Simulation summary

* Ni2AuGa (Cmmm): HSE06 transverse elastic wave velocity in the polycrystal 2.100 km/s, Θ_D (elastic) 298.5 K
* scheelite lanthanum niobate, +3% uniaxial strain along [001], other dimensions held: GW (G0W0@HSE06) calculated VBM–CBM gap 6.6 eV; vs observed: unstrained LaNbO4 (monoclinic fergusonite, C2/c): band gap = 4.35 eV (powder, UV-vis diffuse reflectance)
* TaMoVCrC2 (P4mm), -2% uniaxial strain along [110]: MS-PBEl mean atomic volume 11 Å^3/atom
* ZnP2Te (R3m): SCAN+rVV10 mean atomic volume 21 Å^3/atom
* BePd2 (I4/mmm): LAK mean atomic volume 13 Å^3/atom
* Ge2SiC (P-4m2), at 6 GPa: MACE-MPA-0 (machine-learned potential) (remark: doubtful: it relaxed to a cell whose proportions differ from the given one's by over 8%) mean atomic volume 15 Å^3/atom
* NiAs-type barium oxide (P63/mmc), -3% biaxial strain in the (11-20) plane: MACE-MPA-0 (machine-learned potential) (remark: without LO-TO splitting) highest optical phonon frequency at Γ 385 cm^-1; vs observed: unstrained BaO (Fm-3m): highest zone-centre phonon = 146 cm⁻¹ (infrared TO mode)
* InGa3Al3As7 (R3m): LDA (remark: doubtful: the gap is so narrow that the bands may be crossed or inverted) calculated lowest direct bandgap 0.096 eV